Calculated properties

Task: estimate the MEAM (force field) result for AlN (space group Fm-3m, #225) (-4.5% biaxial strain parallel to (110), zero out-of-plane strain) (remark: without LO-TO splitting).
Answer: highest phonon wavenumber at q = 0 (without LO–TO splitting) 696 1/cm
Experiment gives AlN (F-43m) a highest zone-centre phonon of 646 cm⁻¹ (film, infrared spectroscopic ellipsometry).

Task: estimate the PET-OMat-S (machine-learned potential) result for Sc2TiNbAg4 (space group Pmm2, #25) (remark: without LO-TO splitting).
Answer: highest phonon wavenumber at q = 0 (without LO–TO splitting) 208 1/cm